{"compound": "NaIn3", "space_group": "Pm-3m, No. 221", "system": "O_i^{0}, 32-atom supercell, In-rich conditions", "method": "DFT-PBEsol", "formation energy E_f [eV]": -2.09}
{"compound": "Ga2AlN2P", "space_group": "Imm2", "method": "HISS", "remark": "doubtful", "electron effective mass m* [m0]": 0.35}
{"compound": "RuPt7Al8", "space_group": "Pm-3m, No. 221", "method": "LAK", "E_form [eV/atom]": -0.94}
{"compound": "SnSi2Ge3", "space_group": "Pm, No. 6", "method": "DFT-PBEsol", "theoretical energy separation between the highest filled and lowest empty states [eV]": 0.052}
{"compound": "Mn4CoNi3", "space_group": "Fmm2, No. 42", "method": "DFT-PBEsol", "remark": "not the ground state; doubtful", "Ni–neighbour distance averaged over the 12 closest atoms [Å]": 2.437}
{"compound": "ZrTiN2(001) slab", "space_group": "I41/amd, No. 141", "system": "d_slab = 4.4 Å", "method": "PBEsol+DMFT", "maximum long-time d-shell magnetic moment in the paramagnetic phase [Bohr magnetons]": 0.119, "largest instantaneous d-shell moment m_inst [Bohr magnetons]": 1.454, "quasiparticle mass renormalisation": 1.133}
{"compound": "AgInS2", "space_group": "Pmn21, No. 31", "method": "r2SCAN+D4", "mean atomic volume [Å³/atom]": 24.6, "measured": "AgInS2 (R-3m): volume = 19.76 Å³/atom (diffraction)"}
{"compound": "TaAu(101) slab", "space_group": "P4/mmm, No. 123", "system": "d_slab = 11.8 Å", "method": "r2SCAN+D3(BJ)", "density of states within about 0.2 eV of the Fermi energy [states/eV per atom]": 0.672}